According to DFT (PBEsol), InGa4AlN6 (space group P3m1, no. 156) has a V/N of 11.9 Å³ per atom. According to TM, TiNiCuSi2 (space group I-4m2) has a V/N of 12.9 Å³ per atom. At the DFT-LDA level, LaPt3Ga4 (space group P4/mmm, no. 123) shows a V/N of 18.2 Å³ per atom. According to DFT (PBEsol), Sr2Zn3Al (space group Cm, no. 8) has a V/N of 23.1 Å³ per atom. At the DFT (r2SCAN) level, NaAlPH (space group P6_3mc, no. 186) (at 2.5 gigapascals) shows a V/N of 16.4 Å³ per atom. According to SCAN+rVV10, MgTl2SiS4 (space group I-42m, no. 121) has a V/N of 23.6 Å³ per atom. At the r²SCAN+D3(BJ)-ATM level, Mg2GeSe4 (space group Fd-3m, no. 227) shows a V/N of 22.7 Å³ per atom. According to PET-OMat-S (machine-learned potential), In3AlAs4 (space group P-4m2, no. 115) has a V/N of 28.0 Å³ per atom. At the SevenNet-0 (machine-learned potential) level, RbCsPtF6 (space group P312) shows a V/N of 23.3 Å³ per atom. According to hybrid DFT (HSE06), InB3As4 (space group P-4m2, no. 115) has a V/N of 16.6 Å³ per atom. At the DFT (PBEsol) level, Fe2Co3 (space group I4/mmm, no. 139) shows a V/N of 10.8 Å³ per atom. According to hybrid DFT (HSE06), Pb2SnGeAs4 (space group I-4, no. 82) has a V/N of 28.4 Å³ per atom. According to hybrid DFT (HSE06), HfZrTiN2 (space group R3m) has a V/N of 13.1 Å³ per atom. According to SevenNet-l3i5 (machine-learned potential), Sc6CoO12 (space group R-3, no. 148) has a V/N of 11.3 Å³ per atom. At the optB88-vdW level, Mg2HgZnS4 (space group P-4m2, no. 115) shows a V/N of 23.1 Å³ per atom. At the DFT (PBEsol) level, NbMo2In9 (space group Fmmm, no. 69) shows a V/N of 19.9 Å³ per atom. According to hybrid DFT (HSE06), VAu (space group P4/nmm, no. 129) (at 16 gigapascals) has a V/N of 14.3 Å³ per atom. According to hybrid DFT (HSE06), CaCu2P4 (space group I4/mmm, no. 139) has a V/N of 18.2 Å³ per atom. At the DFT (r2SCAN) level, ThOsH6 (space group R-3m) (at 6 GPa) shows a V/N of 8.2 Å³ per atom. According to SevenNet-0 (machine-learned potential), SiSn (space group P3m1, no. 156) (ε_biax = -1.2% in the (10-10) plane) has a V/N of 27.0 Å³ per atom. At the rMS-RPBEl level, trigonal BaSi2 (space group P-3m1) shows a V/N of 25.7 Å³ per atom. In experiments on BaSi2 (P-3m1), the volume is 25.20 Å³/atom (diffraction). According to DFT (PBEsol), Ga2NAs (space group P3m1, no. 156) (ε_biax = +0.5% in the (0001) plane) has a V/N of 16.7 Å³ per atom. According to PET-OMAD-S (machine-learned potential), RuCu (space group P4/nmm, no. 129) has a V/N of 12.5 Å³ per atom. According to PET-MAD-S 1.6 (machine-learned potential), VPd2 (space group Immm) (-0.8% uniaxial strain along [001]) has a V/N of 14.0 Å³ per atom. In experiments on unstrained VPd2 (Immm), the volume is 14.18 Å³/atom (diffraction). At the vdW-DF-cx level, LaScSb (space group I4/mmm) shows a V/N of 28.1 Å³ per atom. At the DFT (r2SCAN) level, Ta3NbAs4 (space group C2, no. 5) shows a V/N of 17.4 Å³ per atom. According to DFT (PBEsol), MgLaY (space group I4mm, no. 107) has a V/N of 29.6 Å³ per atom. According to hybrid DFT (HSE06), LaRh2B2O (space group I4/mmm, no. 139) has a V/N of 12.5 Å³ per atom. According to MS-B86bl, ScCuO2 (space group C2/m, no. 12) has a V/N of 13.2 Å³ per atom. As measured, ScCuO2 (P63/mmc) has a volume of 12.78 Å³/atom (200 K, diffraction). According to Hartree-Fock, In6P4SbAs (space group Cm, no. 8) has a V/N of 28.6 Å³ per atom. At the DFT (PBEsol) level, corundum-type gallium sesquioxide shows a V/N of 9.7 Å³ per atom. When Ga2O3 (C2/m) is measured, the volume is 10.44 Å³/atom (273 K, diffraction). At the DFT (r2SCAN) level, LiLu2NbO6 (space group R3, no. 146) shows a V/N of 12.6 Å³ per atom.